CsKSeS (P3m1, No. 156) by rMS-RPBEl -> volume 42.6 Å³/atom
HfSeH$_2$ (R3m, No. 160), biaxial ε$_∥$ = -0.75%, (0001) plane by PBEsol -> volume 11.5 Å³/atom
In2AlBSb4 (Amm2) by LDA -> calculated band gap 0.00 eV
calcium lanthanum silver selenide CaLaAgSe$_3$ (P2$_1$/m, No. 11) by r2SCAN -> density 5.523 g/cm³, mean distance to the nearest neighbour 2.809 Å, lattice constant a 8.476 Å, lattice constant b 4.141 Å, lattice constant c 9.220 Å, β of the conventional cell 103.3 °
zirconium copper silicide ZrCuSi$_2$ (P4/nmm, No. 129) by mBEEF -> calculated band gap 0.00 eV
ZrNb2Mo (P4/mmm) by HSE06 (remark: without LO-TO splitting) -> top optical phonon 233 cm-1
HgGa$_2$S$_2$Se$_2$ (C2, No. 5) by r2SCAN -> volume 24.5 Å³/atom
HgBe4Se4Te (Imm2) by HSE06 -> volume 20.2 Å³/atom
Pd2In3 (P-3m1) by LDA -> energy of formation -0.51 eV/atom; vs lab value: formation enthalpy -285 kJ/mol (at 300 K, by direct drop calorimetry)
CrMn2Ru (Fm-3m), on the lattice of CrMn2Ni by r²SCAN+rVV10 (remark: doubtful: a control may not isolate what it is meant to, or may not be quite as described) -> net moment 2.03 μB/atom
AlGaP$_2$O$_8$ (C2, No. 5) by PBE0 -> volume 15.2 Å³/atom
L12 zirconium trialuminide by r2SCAN -> density of states within about 0.2 eV of the Fermi level 0.436 states/eV per atom, mean Fermi velocity 7.483 10⁵ m/s
LiHfNO (Pmmn, No. 59) by TPSSh -> calculated smallest direct gap 2.775 eV
scandium titanium oxide Sc$_2$Ti$_2$O$_7$ (C2/m, No. 12) by SevenNet-0+D3(BJ) (machine-learned potential) -> volume 13.2 Å³/atom
HfTiSe$_2$Te$_2$ (P2/m, No. 10) by rVV10 -> density of states within about 0.2 eV of the Fermi level 0.314 states/eV per atom, shear modulus (Hill average) 19.29 GPa, Young's modulus (Hill average) 48.25 GPa, Poisson's ratio (Hill average) 0.251
zinc metaborate (C2/c, No. 15) by SevenNet-l3i5 (machine-learned potential) -> energy of formation -2.10 eV/atom